DFT results

orthorhombic B2CoNi [Pmn2_1], ε_[100] = -1.5%, uniaxial / PW91 / electronic DOS in a window of about ±0.2 eV centered on the Fermi energy: 0.449 states/eV per atom
monoclinic Mn3Mo3Sn2 [Pm] / GGA-PBEsol / electronic DOS in a window of about ±0.2 eV centered on the Fermi energy: 0.828 states/eV per atom
rutile GeO2 [P42/mnm], +0.75% biaxial strain in the (001) plane / GGA-PBE / lattice strain perpendicular to the (001) planes: -0.440 %
tetragonal Ca2O6SiTi [P4/mmm] / GGA-PBE / atomic volume: 10.5 Å3/atom [observed: Ca2O6SiTi (Fm-3m): volume 10.17 Å³/atom (diffraction)]
rhombohedral BiLi2NbO6 [R3] / HSE06@PBE / calculated band gap: 2.94 eV
ZrCoBi [F-43m] / GW (G0W0 from PBE) / calculated minimum direct band gap: 1.766 eV
cubic Al3GaN4 [P-43m] / r²SCANh / calculated minimum direct band gap: 4.636 eV [observed: Al0.75Ga0.25N (alloy, wurtzite, P63mc): band gap 5.25 eV (film, 300 K, deep-UV photoluminescence)]
orthorhombic CrMoN2 [Pmm2], (001) plane strained biaxially by -1% / GGA-PBEsol / lattice parameter along the a axis: 2.678 angstrom / lattice constant b: 2.737 angstrom / cell parameter along the c axis: 4.789 angstrom / calculated density: 8.323 g cm⁻³ / mean nearest-neighbour distance: 2.063 angstrom / shortest N–X distance (X in the first shell): 2.046 angstrom
CaCu5-type Ni5Y, (0001) biaxial strain, ε∥ = +3%, ε⊥ = 0 / WC / calculated band gap: 0.00 eV [observed: unstrained Ni5Y (Haucke compound, P6/mmm): band gap 0 eV (a metal, no gap)]
orthorhombic O6PbSrZr2 [Cmmm] / r²SCAN / calculated density: 6.755 g cm⁻³ / mean nearest-neighbour distance: 2.205 angstrom / lattice parameter along the a axis: 8.157 angstrom / lattice constant b: 8.232 angstrom / cell parameter along the c axis: 4.198 angstrom / mean bond length between the Pb site and its 12 nearest neighbours: 2.944 angstrom
monoclinic CdO3S [P2_1/m] / HSE06@PBE / calculated minimum direct band gap: 4.950 eV
Lu2CuGa8 [P4/mmm] / GGA-PBE / elastic stiffness constant C33: 121.5 GPa / elastic stiffness constant C44: 31.32 GPa / ν_VRH: 0.292 / longitudinal acoustic velocity (polycrystalline average): 3.789 km/s / vt (polycrystal): 2.052 km/s / Debye temperature (elastic): 258.8 K
Cd5Zn5S2Te8 [Cm], +2% biaxial strain in the (100) plane / DFT-LDA / calculated band gap: 0.30 eV
Fe4PtPdNi2 [Pmm2] / PET-OMat-S (machine-learned potential) (remark: without LO-TO splitting) / highest phonon wavenumber at q = 0 (without LO–TO splitting): 256 cm-1
La [I4/mmm] / r²SCAN+SOC / calculated band gap: 0.00 eV [observed: La (Fm-3m): band gap 0 eV (a metal, no gap)]
monoclinic Ge4Ni2PdPt [Pm], (001) plane strained biaxially by +2% / GGA-PBEsol / atomic volume: 14.9 Å3/atom
HfVSe4 [P2/m], +0.75% biaxial strain in the (100) plane / PBE+D3(BJ) / net magnetic moment μ: 0.19 μ_B/atom
Zn2As2O7 [C2/m], +2% uniaxial strain along [010], other dimensions held / r²SCAN / mean nearest-neighbour distance: 1.758 angstrom / shortest O–X distance (X in the first shell): 1.689 angstrom / largest O–ligand distance in the first coordination shell: 1.719 angstrom
Ni3Cu3Sn2 [R-3m] / GGA-PBEsol (remark: doubtful: it includes the strain energy of another functional's geometry) / ΔHf: -0.08 eV atom⁻¹
W3Mo [P2/m], -0.8% biaxial strain in the (100) plane / PET-OMAD-S (machine-learned potential) / atomic volume: 15.5 Å3/atom
fluorite-type Al2Pt / GGA-PBEsol / ΔHf: -0.85 eV atom⁻¹ [observed: formation enthalpy -252 kJ/mol (quoted from the de Boer and Pretorius compilations)]
trigonal Pt2S6Sn [P-31m], (0001) plane strained biaxially by -1% / PBE+D3(BJ) / lattice parameter along the a axis: 6.143 angstrom / cell parameter along the c axis: 5.526 angstrom / calculated density: 6.448 g cm⁻³ / mean nearest-neighbour distance: 2.408 angstrom / shortest Sn–X distance (X in the first shell): 2.547 angstrom / largest Sn–ligand distance in the first coordination shell: 2.547 angstrom
tetragonal F2Sn / GGA-PBEsol / frequency of the lowest Γ-point optical mode (negative values denote imaginary frequencies): 38.68 cm-1 / mean high-frequency relative permittivity: 3.673 / long-wavelength index of refraction (isotropic average): 1.917 / optical birefringence (extraordinary minus ordinary): 0.004
tetragonal FeO2Sr [P4/mmm], at the lattice parameters of CaFeO2 / GGA-PBE / mean nearest-neighbour distance: 2.073 angstrom / mean bond length between the Sr site and its 8 nearest neighbours: 2.512 angstrom